Relaxed structures from a DFT study of interstitial Ar in AlN (P63mc)

They can include metastable forms and reference structures, such as a clean host or a free molecule. Learned potentials proposed many of the starting structures, and made any amorphous part.

A periodic cell (Al32ArN32, charge +1, atomic moments summing to 0.8 μB), relaxed in r2SCAN with forces of up to 0.13 eV/Å left:
65
Lattice="7.7677 2.6908 -4.9791 -1.5535 8.0724 -4.9791 7.7677 2.6908 4.9791" pbc="T T T"
N 4.674 9.931 -8.036
N 7.78 9.905 -8.031
Al 3.143 8.955 -7.46
Al 6.209 8.998 -7.462
N 7.758 6.285 -5.754
N 3.11 8.925 -5.569
N 6.218 8.936 -5.569
N 9.336 8.916 -5.564
N 10.894 11.627 -5.571
N 4.666 6.252 -5.549
Al 3.114 7.146 -4.973
Al 6.241 7.119 -5.001
Al 9.28 7.108 -5.006
Al 10.865 9.843 -4.974
Al 12.421 12.581 -5.021
Al 7.784 9.743 -4.939
Al 4.65 9.753 -4.942
Ar 7.803 4.097 -4.029
N 10.83 4.435 -3.065
N 1.619 4.514 -3.082
N 4.721 4.454 -3.067
N 3.117 7.144 -3.079
N 6.245 7.119 -3.067
N 9.268 7.108 -3.074
N 12.315 7.201 -3.086
N 4.65 9.749 -3.089
N 7.772 9.741 -3.088
N 10.86 9.859 -3.078
N 13.904 9.913 -3.077
Al 3.13 3.582 -2.479
Al 10.828 6.241 -2.483
Al 1.575 6.277 -2.476
Al 4.67 6.253 -2.498
Al 3.099 8.916 -2.486
Al 6.211 8.927 -2.476
Al 9.337 8.919 -2.488
Al 12.4 8.966 -2.461
Al 7.755 6.377 -2.258
Al 6.114 3.545 -2.199
Al 9.421 3.532 -2.195
N 7.764 4.527 -2.006
Al 0 1.759 -1.127
N 1.65 0.825 -0.862
N 13.893 6.221 -0.85
N 3.081 3.549 -0.588
N 4.655 6.263 -0.6
N 10.873 6.254 -0.59
N 9.343 8.945 -0.595
N 6.215 8.986 -0.577
N 6.112 3.517 -0.31
N 9.416 3.508 -0.306
N 7.758 6.364 -0.349
Al 3.088 1.742 -0.047
Al 4.557 4.501 0.041
Al 7.761 4.463 0.016
Al 10.966 4.495 0.042
Al 12.462 7.14 -0.037
Al 6.139 7.22 0.041
Al 9.385 7.199 0.039
Al 7.799 9.871 -0.048
N 10.972 4.515 1.889
N 7.761 4.472 1.962
Al 6.056 3.489 2.242
Al 9.476 3.482 2.234
Al 7.76 6.424 2.296
